First-principles data

crystal & space group & system & theory & theoretical electronic band gap [eV] & experimental value \\
\hline
LiAg2Si & Fm-3m & on the lattice of LiCu2Si & HSE12s+SOC & 0.00 & - \\
zincblende MgTe & - & +1.6% biaxial strain in the (001) plane & DSH & 3.62 & unstrained MgTe (F-43m): band gap = 3.6 eV \\